First-principles data

HISS gives Mn2FeZn (space group P4/mmm) (remark: doubtful: it relaxed to a cell whose proportions differ from the given one's by over 8%; without LO-TO splitting) a maximum zone-center phonon frequency (no LO-TO splitting) of 250 cm^-1.
MACE-MPA-0 (machine-learned potential) predicts that Ir2Ni (space group P-3m1) (+2% uniaxial strain along [11-20], other dimensions held) (remark: without LO-TO splitting) has a maximum zone-center phonon frequency (no LO-TO splitting) of 211 cm^-1.
PET-OMat-S (machine-learned potential) gives B₄InP₂Sb₃ (space group R3m) (P = 4 GPa) (remark: without LO-TO splitting) a maximum zone-center phonon frequency (no LO-TO splitting) of 744 cm^-1.
Experiment gives OZn (P63mc) a highest zone-centre phonon of 551.7 cm⁻¹ (single crystal, 10 K, inelastic neutron scattering). r2SCAN predicts that OZn (space group R3m) (remark: without LO-TO splitting) has a maximum zone-center phonon frequency (no LO-TO splitting) of 553 cm^-1.
r2SCAN gives AgCuPS4 (space group I-4) (-4.5% biaxial strain in the (001) plane) (remark: without LO-TO splitting) a maximum zone-center phonon frequency (no LO-TO splitting) of 526 cm^-1.
LDA gives BaSr3S4 (space group P4/mmm) (remark: without LO-TO splitting) a maximum zone-center phonon frequency (no LO-TO splitting) of 258 cm^-1.
HISS predicts that Ti3Mo2Pt (space group P4/mmm) (at 6 GPa) (remark: without LO-TO splitting) has a maximum zone-center phonon frequency (no LO-TO splitting) of 324 cm^-1.
r2SCAN predicts that LiSnAs (space group R-3m) (-2% biaxial strain in the (10-10) plane) (remark: without LO-TO splitting) has a maximum zone-center phonon frequency (no LO-TO splitting) of 351 cm^-1.
PBEsol gives rock-salt MgSe (space group Fm-3m) (+3.6% shear strain between [110] and [001]) (remark: without LO-TO splitting) a maximum zone-center phonon frequency (no LO-TO splitting) of 191 cm^-1.
HSEsol predicts that CrB-type GeY (space group Cmcm) (+0.8% equibiaxial strain in (001)) (remark: without LO-TO splitting) has a maximum zone-center phonon frequency (no LO-TO splitting) of 213 cm^-1.
r2SCAN predicts that GaNbO₄ (space group C2/m) (+1.5% equibiaxial strain in (010)) (remark: without LO-TO splitting) has a maximum zone-center phonon frequency (no LO-TO splitting) of 893 cm^-1.
r2SCAN predicts that In₂Pt (space group Fm-3m) (-1.2% equibiaxial strain in (111)) (remark: without LO-TO splitting) has a maximum zone-center phonon frequency (no LO-TO splitting) of 143 cm^-1.
PET-OMAD-S (machine-learned potential) predicts that Ga2AlPAs2 (space group Imm2) (remark: without LO-TO splitting) has a maximum zone-center phonon frequency (no LO-TO splitting) of 407 cm^-1.
N12 predicts that F₆GaHgRb (space group P312) (remark: without LO-TO splitting) has a maximum zone-center phonon frequency (no LO-TO splitting) of 500 cm^-1.
PBEsol predicts that F₂INa (space group P6₃/mmc) (remark: without LO-TO splitting) has a maximum zone-center phonon frequency (no LO-TO splitting) of 469 cm^-1.
r2SCAN predicts that O₃Te (space group R-3c) (-1.5% equibiaxial strain in (11-20)) (remark: without LO-TO splitting) has a maximum zone-center phonon frequency (no LO-TO splitting) of 865 cm^-1.
PBEsol gives C54 Al₂Ru (-3% equibiaxial strain in (001)) (remark: without LO-TO splitting) a maximum zone-center phonon frequency (no LO-TO splitting) of 484 cm^-1.
PBEsol predicts that GaRh₇ (space group Fm-3m) (under uniaxial strain of +1.6% in the [001] direction) (remark: without LO-TO splitting) has a maximum zone-center phonon frequency (no LO-TO splitting) of 268 cm^-1.
PET-MAD-S 1.6 (machine-learned potential) predicts that PbSn5Te6 (space group C2/m) (remark: without LO-TO splitting) has a maximum zone-center phonon frequency (no LO-TO splitting) of 111 cm^-1.
PBEsol gives Ge₂LaPdSi (space group I4mm) (remark: without LO-TO splitting) a maximum zone-center phonon frequency (no LO-TO splitting) of 347 cm^-1.
HISS gives Co₂LaSi (space group R-3m) (remark: without LO-TO splitting) a maximum zone-center phonon frequency (no LO-TO splitting) of 366 cm^-1.
r2SCAN predicts that Al₃InP₃Sb (space group P3m1) (lattice fixed to that of GaAl₃P₃Sb) (remark: without LO-TO splitting) has a maximum zone-center phonon frequency (no LO-TO splitting) of 484 cm^-1.
PET-MAD-S 1.6 (machine-learned potential) predicts that AsCaFZn (space group P4/nmm) (remark: without LO-TO splitting) has a maximum zone-center phonon frequency (no LO-TO splitting) of 313 cm^-1.
HSE06 gives AlAs₂BaO₈ (space group P-3m1) (lattice fixed to that of BaAlP₂O₈) (remark: without LO-TO splitting) a maximum zone-center phonon frequency (no LO-TO splitting) of 1085 cm^-1.